When MnPS3 (C2/m) is measured, the band gap is 3.0 eV. When monoclinic MnPS3 in No. 12 is calculated with PBE0, the calculated minimum direct energy gap is 3.94 eV.